PBEsol run on CsMgSbCl6 (P312) (remark: without LO-TO splitting) finished: top zone-centre optical mode = 295 cm^-1
HSE12s run on BaCa4Zn (P4/mmm) finished: volume = 41.3 Å³ per atom
HSE06 run on half-Heusler HfIrAs (F-43m) finished: volume = 18.7 Å³ per atom
r2SCAN run on Cu2ZnSiS4 (Pc), -1.5% biaxial strain in the (001) plane finished: volume = 17.6 Å³ per atom; vs measured: unstrained Cu2ZnSiS4 (Pmn21): volume 18.26 Å³/atom (296 K, diffraction)
r2SCAN run on BaAgAl2 (R-3m) finished: electronic density of states near the Fermi level (within about 0.2 eV) = 0.739 states/eV per atom, Fermi velocity averaged over the Fermi surface = 4.377 10⁵ m/s, intraband plasma frequency ω_p (isotropic average) = 4.532 eV, direction-averaged ρλ = 14.62 10⁻¹⁶ Ω m², (ρλ)_ab = 13.37 10⁻¹⁶ Ω m², out-of-plane (c-axis) ρλ product = 17.98 10⁻¹⁶ Ω m²
LDA run on NiCu2 (P-62m) finished: electronic density of states near the Fermi level (within about 0.2 eV) = 0.635 states/eV per atom
PET-OMat-S (machine-learned potential) run on Mn5Si (Cmmm) (remark: without LO-TO splitting) finished: top zone-centre optical mode = 368 cm^-1
r2SCAN run on CaCoGeSi2 (I4mm) finished: theoretical bandgap energy = 0.00 eV